DFT results

DFT-r2SCAN run on NaTl2InF6 (space group #225) finished: atomic volume = 16.2 Å³ per atom
G₀W₀@r2SCAN, before the exciton run on K4BeP2 (space group #166) finished: calculated G₀W₀ quasiparticle gap (excitonic effects neglected) = 2.50 eV
DFT-PBE run on Sr5Sn3 (space group I4/mcm) finished: atomic volume = 38.3 Å³ per atom [observed: volume = 36.60 Å³/atom (diffraction)]
DFT-r2SCAN run on LiBaAs (space group #194) finished: atomic volume = 27.4 Å³ per atom